| formula | space group | case | functional | remark | result | observed |
|---|---|---|---|---|---|---|
| CsGeI2Br | Pmmm | -1% biaxial strain in the (001) plane | PET-OMAD-S (machine-learned potential) | without LO-TO splitting | highest Γ-point phonon frequency 138 cm^-1 | - |
| GeSiO4 | I-4 | -1.2% biaxial strain in the (110) plane | r²SCAN | - | volume per atom 15.1 Å³/atom | - |
| CoIrFe2 | Cmmm | - | GGA-PBEsol | - | volume per atom 12.0 Å³/atom | - |
| GaIn3Cu4O8 | P2/m | at 6 GPa | r²SCAN0 | - | theoretical bandgap energy 2.94 eV | - |
| RbSrBr2I | P4/mmm | - | PBE+D3(BJ) | - | me* 0.37 mₑ | - |
| Al7Ru2Nb3 | Fmmm | -1.5% biaxial strain in the (100) plane | MACE-MPA-0 (machine-learned potential) | - | E_strain 5.790 meV atom⁻¹; ⟨σ∥⟩ (tension positive) -3.733 GPa | - |
| PtFe2Mn | P-6m2 | - | MACE-MPA-0 (machine-learned potential) | - | stiffness matrix element C44 32.44 GPa; Hill-averaged Poisson ratio 0.339; isotropic aggregate VP 4.190 km/s; S-wave velocity of the polycrystalline material 2.067 km/s; Debye temperature from elastic constants 296.0 K | - |
| GaBiSnTe4 | - | two-dimensional crystal, on the lattice of SnBiSbTe4 | GGA-PBE | - | avg. NN distance rNN 3.033 Å; height difference Δz between the highest and lowest atoms 10.63 Å; average distance from the Ga site to its 6 nearest neighbors 3.005 Å | - |
| Zn6S2Se3Te | P3m1 | - | Stillinger-Weber (force field) | - | Voigt–Reuss–Hill shear modulus 33.78 GPa; Hill-averaged Young's modulus 89.33 GPa; stiffness matrix element C11 144.5 GPa; stiffness matrix element C12 69.81 GPa; stiffness matrix element C13 53.25 GPa; stiffness matrix element C33 119.3 GPa | - |
| Mo2SSe2Te | P3m1 | - | HSE06@PBE | - | theoretical smallest valence-to-conduction band gap at the same k-point 1.142 eV | - |
| TaW2NbSi5 | Cm | - | rev-vdW-DF2 | - | density of electronic states g(E) within roughly 0.2 eV on either side of the Fermi level 0.388 states/eV per atom | - |
| SnSi3Ge4 | Pmm2 | -3% biaxial strain in the (001) plane | GFN1-xTB (tight binding) | - | E_strain 14.55 meV atom⁻¹; ⟨σ∥⟩ (tension positive) -3.293 GPa | - |
| WMo7 | Im-3m | -3% uniaxial strain along [001] | EAM (force field) | - | E_strain 16.73 meV atom⁻¹; applied uniaxial stress (σ > 0 for tension) -11.15 GPa | - |
| SnCSi2O8 | Imm2 | - | MACE-MPA-0 (machine-learned potential) | - | volume per atom 10.6 Å³/atom | - |
| PbSi5C3Ge3 | P3m1 | - | SevenNet-0 (machine-learned potential) | doubtful: it relaxed to a cell whose proportions differ from the given one's by over 8% | E_form 0.40 eV/atom | - |
| WTiN2 | P3m1 | - | GGA-PBEsol | - | volume per atom 9.8 Å³/atom | - |
| Ba2TiSnO6 | Pmm2 | +1.6% uniaxial strain along [001] | r²SCAN | - | theoretical bandgap energy 2.61 eV | - |
| Mo2W2S5Se3 | - | two-dimensional crystal, +3.6% uniaxial strain in its plane, at right angles to a shortest lattice vector | r²SCAN | doubtful | valence band maximum below the vacuum level 5.43 eV | - |
| SrKCO3F | P-6m2 | +3% uniaxial strain along [0001] | LDA | - | theoretical smallest valence-to-conduction band gap at the same k-point 4.097 eV | unstrained SrKCO3F (P-6m2): optical gap = 6.36 eV (single crystal, UV transmission cut-off wavelength) |
| zinc-blende AlP | F-43m | -1.6% biaxial strain in the (001) plane | GGA-PBE | - | volume per atom 20.6 Å³/atom | - |
| HfBe12 | I4/mmm | - | GGA-PBEsol | doubtful: it includes the strain energy of another functional's geometry | E_form -0.15 eV/atom | - |
| vacancy-ordered double perovskite cesium hexachlorostannate | Fm-3m | +2.4% uniaxial strain along [001] | LDA | - | theoretical smallest valence-to-conduction band gap at the same k-point 2.166 eV | unstrained Cs2SnCl6 (Fm-3m): optical gap = 4.89 eV (powder, diffuse reflectance) |
| Na3F2Cl | C2/c | - | GGA-PBEsol | - | volume per atom 15.9 Å³/atom | - |
| zircon (ZrSiO4) | - | -1.5% uniaxial strain along [110] | r²SCAN | - | E_strain 1.206 meV atom⁻¹; applied uniaxial stress (σ > 0 for tension) -2.345 GPa | - |
| Hf2SrBaO6 | Fm-3m | -3% biaxial strain in the (001) plane | GGA-PBEsol | - | theoretical smallest valence-to-conduction band gap at the same k-point 3.638 eV | - |
| Ag2YTm | Fm-3m | +1.5% biaxial strain in the (111) plane | MACE-MPA-0 (machine-learned potential) | - | volume per atom 24.3 Å³/atom | - |
| TiHf2Pb3O9 | Pm | - | LDA+U | doubtful | hole effective mass mh* harmonically averaged over directions 0.505 mₑ | - |
| WVZrC2 | R3m | +1.2% biaxial strain in the (0001) plane | vdW-DF-cx | doubtful: the k-mesh, or the interpolation on it, may be too coarse | density of electronic states g(E) within roughly 0.2 eV on either side of the Fermi level 0.316 states/eV per atom | - |
| Sn3Ag5Ni4 | P3m1 | at 6 GPa | GGA-PBEsol | - | volume per atom 15.0 Å³/atom | - |
| aluminum thiophosphate (AlPS4) | I222 | +0.8% biaxial strain in the (001) plane | HSE | - | theoretical bandgap energy 3.49 eV | - |
| Zn4SeTe3 | Pm | - | r²SCAN | - | volume per atom 27.1 Å³/atom | - |
| Sn2CdMgO6 | R3 | at 5 GPa | GGA-PBEsol | - | theoretical smallest valence-to-conduction band gap at the same k-point 1.961 eV | - |